Simulation summary

Formula	Space group	System	Method	Remark	Result	experiment
Mg$_3$HgSn$_2$Se$_8$	C2/m	Ag$_\text{i}$	r2SCAN+rVV10	may include the filling of a band	binding energy of one added Ag atom -0.01 eV	-
Cu$_7$Al$_2$O$_{10}$ (001) surface	P-1	-	r2SCAN+U+rVV10	-	surface energy 0.98 J/m²	-
Mn$_2$GeO$_4$	Pnma	-	r2SCAN+U	-	volume 12.2 Å³ per atom	-
ZnBe$_3$Se$_4$	Cm	no spin	r2SCANh	-	volume 18.5 Å³ per atom	-
Sm$_{12}$ScPd$_{11}$AgSn$_{11}$	Amm2	-	DFT-r2SCAN	-	energy of formation -0.92 eV per atom	-
Sc$_2$SeS	R3m	-	DFT-r2SCAN	-	calculated band gap 0.00 eV	-
CeMn26Co27	No. 221	-	DFT-r2SCAN	-	net moment 2.06 μB per atom	-
Cu$_6$Ni$_2$O$_7$	Fm-3m	-	DFT-r2SCAN	-	volume 9.6 Å³ per atom	-
Y3CuSb3	P3m1	-	DFT-r2SCAN	-	shear modulus 41 GPa; Young's modulus 103 GPa	-
WNi5Cu3	Amm2	-	DFT-r2SCAN	-	volume 11.3 Å³ per atom	-
BaIrAs$_2$	Cmcm	-	DFT-PBEsol	-	net moment 0.00 μB per atom	-
ErPd3Si2	Imma	-	DFT-r2SCAN	-	shear modulus 59 GPa; Young's modulus 158 GPa	-
WMoO$_6$	P2$_1$	-	r2SCAN+rVV10	-	calculated band gap 2.25 eV	-
Tc$_3$CO	P-3m1	-	DFT-r2SCAN	-	net moment 0.00 μB per atom	-
Li$_2$HgSn$_2$F$_{12}$	Cmm2	-	r2SCAN+rVV10	-	volume 13.1 Å³ per atom	-
Zn$_2$P$_2$S$_6$	C2/c	-	DFT-HSE06	-	calculated band gap 3.74 eV	Zn2P2S6 (C2/m): band gap = 3.4 eV
Ba$_3$O$_2$(O$_2$)	P6$_3$/mmc	-	DFT-HSE06	-	calculated least direct gap 3.68 eV; calculated band gap with spin-orbit coupling 3.29 eV	-
Zr$_{20}$Ge$_{16}$O	C2/m	no spin	DFT-r2SCAN	-	energy of formation -0.90 eV per atom	-
K$_4$B$_9$C$_{14}$N$_5$	R3	-	DFT-r2SCAN	-	shear modulus 60 GPa; Young's modulus 147 GPa	-
Ca$_{11}$CdW$_2$O$_{12}$F$_{12}$	P1	-	DFT-HSE06	-	calculated band gap 4.87 eV	-
Al$_2$Si$_2$O$_7$	P2$_1$/c	-	DFT-HSE06	-	calculated band gap 7.16 eV	-
orthorhombic SnWO$_4$	-	-	DFT-r2SCAN	-	density 7.36 g/cm³; energy above competing phases 2 meV/atom; cohesive energy 5.79 eV/atom	-
Sr$_{10}$Ca$_2$Ga$_4$Al$_{10}$O$_{32}$Te	I-4	-	DFT-r2SCAN	-	electronic permittivity by r2SCAN 2.97	-
Gd5Ru2O12	C2/m	-	DFT-r2SCAN	-	density 7.59 g/cm³; energy above competing phases -27 meV/atom; cohesive energy 6.44 eV/atom	-